First-principles data

| compound | space group | system | theory | remark | formation energy [eV/atom] | experiment |
|---|---|---|---|---|---|---|
| C54 titanium disilicide | Fddd | - | LDA | doubtful: it includes the strain energy of another functional's geometry | -0.65 | formation enthalpy -170.9 kJ/mol (powder, high-temperature calorimetry) |
| FeCoB | Fmmm | - | GGA-PBEsol | - | -0.34 | - |
| ordered Cd0.5Hg0.5I2 | P-4m2 | - | MACE-MPA-0+D3(BJ) (machine-learned potential) | - | -0.74 | - |
| ScTaO4 | P-1 | - | revTPSS | doubtful: it includes the strain energy of another functional's geometry | -3.16 | - |
| tetragonal zirconia | - | - | GGA-PBEsol | - | -3.54 | ZrO2 (phase not stated): formation enthalpy -1097.5 kJ/mol, or -3.7915 eV/atom (single crystal, 298.15 K, combustion calorimetry) |
| zinc blende ZnO | - | - | r²SCAN | - | -1.65 | ZnO (P63mc): formation enthalpy -348.28 kJ/mol, or -1.8048 eV/atom (298.15 K) |
| W2Mo3S3Se7 | Cm | sheet, 1 layer | optB88-vdW | doubtful: it includes the strain energy of another functional's geometry | -0.66 | - |
| MgZn2O3 | Immm | - | GGA-PBEsol | - | -1.84 | - |
| A15 trimolybdenum silicide | Pm-3n | - | MACE-MPA-0 (machine-learned potential) | - | -0.32 | formation enthalpy -125.2 kJ/mol (298 K, combustion calorimetry) |
| iron selenide (FeSe) | P4/nmm | - | rev-vdW-DF2 | doubtful | -0.28 | formation enthalpy -75.3 kJ/mol (298 K) |
| Cs5Sr2Sb3 | I4/mmm | - | AM05 | - | -0.72 | - |
| ordered Bi2Se2.5Te0.5 | C2/m | - | GGA-PBE | doubtful: it includes the strain energy of another functional's geometry | -0.32 | - |